Q: What does GGA-PBEsol give for β-Si3N4 [P63/m]?
A: The harmonic mean of the directional hole effective masses is 1.013 m₀.

Q: What does PET-OMat-S (machine-learned potential) give for WS₃ [Imma] (+2% equibiaxial strain in (010))?
A: The E_strain is 10.10 meV/atom and the ⟨σ∥⟩ (tension positive) is 3.745 GPa.

Q: What does MACE-MPA-0 (machine-learned potential) give for Heusler VCo₂Al?
A: The Voigt–Reuss–Hill shear modulus is 49.82 GPa, the VRH-averaged elastic modulus E is 138.0 GPa, the stiffness matrix element C11 is 215.1 GPa, the stiffness matrix element C12 is 191.0 GPa, the stiffness matrix element C44 is 114.7 GPa and the isotropic Poisson ratio (VRH) is 0.385.

Task: estimate the r²SCAN result for Fe₂CoNi₅ [Pmmm].
Answer: calculated VBM–CBM gap 0.00 eV

Task: estimate the PET-MAD-S 1.6 (machine-learned potential) result for ScZn₂Se₃F [P-6m2] (remark: without LO-TO splitting).
Answer: top zone-centre optical mode 331 1/cm

Q: What does GGA-PBE give for PbH₂ [P4₂/mnm] (at 16 GPa) (remark: without LO-TO splitting)?
A: The top zone-centre optical mode is 1369 1/cm.

Q: What does GGA-PBE give for TiCu [Pmma]?
A: The ρ is 6.434 g cm⁻³, the mean NN distance is 2.642 Å, the unit-cell edge length a is 4.424 Å, the lattice parameter b is 2.751 Å, the unit cell dimension c is 4.725 Å and the ⟨d⟩ from the Cu site to its 12 NNs is 2.722 Å.
As measured, TiCu (amorphous) has a density of 6.25 g/cm³.

Q: What does GGA-PBE give for FeSi-type CoSi?
A: The Voigt–Reuss–Hill shear modulus is 115.2 GPa, the VRH-averaged elastic modulus E is 293.0 GPa, the stiffness matrix element C11 is 359.8 GPa, the stiffness matrix element C12 is 140.5 GPa and the stiffness matrix element C44 is 119.1 GPa.
As measured, it has a C11 of 345.3 GPa (single crystal, 300 K), a C12 of 131.3 GPa (single crystal, 300 K) and a C44 of 115.9 GPa (single crystal, 300 K).

Q: What does GGA-PBEsol give for Zn₅S₃Se₂ [R3m] (at 3 GPa)?
A: The unit-cell edge length a is 3.812 Å, the unit cell dimension c is 46.88 Å, the ρ is 4.905 g cm⁻³, the mean NN distance is 2.311 Å, the minimum first-shell distance around S is 2.283 Å and the maximum distance from S to its first-shell neighbors is 2.315 Å.

Task: estimate the GGA-PBE result for Li5TaSe5 [C2/m].
Answer: formation energy per atom -1.00 eV/atom

Q: What does GGA-PBEsol give for SiGeN₂O [P2₁] (+1% equibiaxial strain in (100))?
A: The maximum distance from N to its first-shell neighbors is 1.839 Å and the relative change in the (100) interplanar spacing is -0.535 %.

Task: estimate the GGA-PBE result for Mg₂CdZn₅Te₈ [R3m].
Answer: harmonic mean of the directional hole effective masses 0.342 m₀